When tetragonal Si$_{3}$Ge$_{2}$Sn [I$\bar{4}$m2] (at 3 GPa) is calculated with r2SCAN+rVV10, the theoretical smallest direct gap is 0.316 eV.
We ran PBEsol on monoclinic TiSe$_{2}$ [P2$_{1}$/c] and found that its average volume per atom is 20 A^3/atom. In experiments on TiSe2 (P-3m1), the volume is 21.80 Å³/atom (diffraction).
When monoclinic Rb$_{2}$CAs$_{2}$ [C2/m] is calculated with PBEsol (remark: doubtful), the m$_{e}$* is 1.03 mₑ.
When trigonal CsRbTeF$_{6}$ [P3] (-1% biaxial strain in the (0001) plane) is calculated with DD-RSH-CAM, the theoretical smallest direct gap is 8.981 eV.